First-principles data

Within GW (G0W0@PBE), scandium orthotantalate (ScTaO<sub>4</sub>) [P-4m2, No. 115] is found to have a calculated smallest valence-to-conduction band gap at the same k-point of 4.110 eV. Within vdW-DF-cx, GaB<sub>3</sub>N<sub>2</sub>P<sub>2</sub> [P-6m2, No. 187] is found to have a reciprocal of the direction-averaged inverse hole effective mass of 0.210 mₑ. antifluorite dirubidium sulfide [Fm-3m, No. 225] was studied in DFT (PBE), where its calculated energy band gap equals 1.99 eV. carborundum (SiC) [P3m1, No. 156] (-1.2% biaxial strain parallel to (10-10)) was studied in EDIP (force field), where its atomic volume equals 10.2 A^3/atom. In experiments on unstrained SiC (24-layer polytype, R3m), the volume is 10.37 Å³/atom (diffraction).